Computed values

orthorhombic Co1 Fe2 Mn1 Ni8 (Pmm2, no. 25) ((010) plane strained biaxially by +0.8%) was studied in PET-OMat-S (machine-learned potential), where its volume equals 11 Å³/atom.
Within PET-OMat-S (machine-learned potential), TiTaO4 (P-4m2) (at 8 GPa) is found to have a volume of 10 Å³/atom.
rhombohedral Re1 S1 Te1 (R3m, no. 160) was studied in r2SCAN+D3(BJ), where its volume equals 21 Å³/atom. In experiments on Re1 S1 Te1 (F-43m), the volume is 21.19 Å³/atom (diffraction).
ZrCu2Cd (Fm-3m) was studied in WC, where its volume equals 16 Å³/atom.
rhombohedral S3 Sb1 Tl3 (R3m, no. 160) was studied in GGA-PBE, where its volume equals 30 Å³/atom.
Zn2SSe (Ima2) was studied in AM05, where its volume equals 21 Å³/atom.
InGaAl2N4 (P3m1) was studied in GGA-PBEsol, where its volume equals 12 Å³/atom.
hexagonal WC (P-6m2) (-3% biaxial strain in the (0001) plane) was studied in GGA-PBEsol, where its volume equals 10 Å³/atom. In the lab, unstrained WC (P-6m2) shows a volume of 10.32 Å³/atom (diffraction).